r²SCAN+rVV10 gives CdCs₂O₂ in I4/mmm a V/N of 27 Å3/atom.
r2SCAN predicts that Ti₄Pd₃CaO₁₂ in Im3̄ has a V/N of 11 Å3/atom. In the lab, Ti4Pd3CaO12 (Im-3) shows a volume of 10.54 Å³/atom (300 K, diffraction).
r2SCAN gives SrCa₂O₆ in C2/c a V/N of 13 Å3/atom.
r2SCAN predicts that V₂PtO₆ in P1̄ has a V/N of 12 Å3/atom.
r2SCAN predicts that Nb₄Zr₄Si₈Sb₄Se₃S in P4mm has a V/N of 18 Å3/atom.
r2SCAN gives Ga₄Sc₂O₉ in C2/m a V/N of 11 Å3/atom.
r2SCAN gives Al₅Ni₂₉P₅ in P4mm a V/N of 11 Å3/atom.
r²SCAN+rVV10 predicts that Al₂Zn₆Cd₃S₁₁ in P31m has a V/N of 21 Å3/atom.
r²SCAN+U predicts that beta-lithium orthovanadate has a V/N of 10 Å3/atom. In the lab, it shows a volume of 10.65 Å³/atom (diffraction).
r²SCAN+rVV10 predicts that In₂MgSeS₃ in P4₁ has a V/N of 23 Å3/atom.
r2SCAN predicts that InMnN₂ in I4̄2d has a V/N of 14 Å3/atom.
r2SCAN predicts that ThAgTlS₃ in Cmcm has a V/N of 26 Å3/atom.
PBEsol gives Pt₂PdBa in R3̄m a V/N of 20 Å3/atom.
r2SCAN gives GaAsO4 in P21/c a V/N of 12 Å3/atom. In experiments on GaAsO4 (P3121), the volume is 13.61 Å³/atom (173 K, diffraction).
r2SCAN predicts that TiHf₃C₂N₂ in R3̄m has a V/N of 12 Å3/atom.
HSE06 predicts that Al₃CaBO₇ in P2₁/c has a V/N of 11 Å3/atom.
r2SCAN predicts that MgLaSiO₄F in C2/c has a V/N of 12 Å3/atom.
r2SCAN gives Ga₂Cu₆Sc₂Ba₃O₅ in Pmm2 a V/N of 16 Å3/atom.
r²SCAN+rVV10 gives MoCu₂Te₄ in I4̄2m a V/N of 28 Å3/atom.
HSEsol predicts that Bi₂Al₃₁Sb₁₅As₁₆ in C2 has a V/N of 26 Å3/atom.
r2SCAN gives LuTe₂ in C2/m a V/N of 34 Å3/atom.
HSE06 predicts that Sr4Pb4FeGa3V4O24 in P-43m has a V/N of 11 Å3/atom.
r2SCAN predicts that HfPaC₂ in R3̄m has a V/N of 15 Å3/atom.
r²SCAN+rVV10 gives Th₃As₄ in Pnma a V/N of 27 Å3/atom.
r²SCAN+rVV10 gives ordered Sn₀.₂₅Ge₀.₇₅Te in R3̄m a V/N of 30 Å3/atom.
r2SCAN predicts that Ba3PtZrS6 in Cc has a V/N of 26 Å3/atom.
r2SCAN predicts that Hf3GaN in Cmcm has a V/N of 16 Å3/atom.
r2SCAN predicts that ordered Hf₀.₅Zr₀.₅O₂ in P2₁/c has a V/N of 13 Å3/atom.
r2SCAN gives Ta₈CuK₇O₂₄ in P4mm a V/N of 13 Å3/atom.
r2SCAN gives Zn₃Li₂S₄ in P4̄2m a V/N of 18 Å3/atom.
r2SCAN predicts that V₂MnSe₃ in P6₃/mmc has a V/N of 19 Å3/atom.
r²SCAN+rVV10 predicts that IrNi₃Ge₄ in Pm has a V/N of 14 Å3/atom.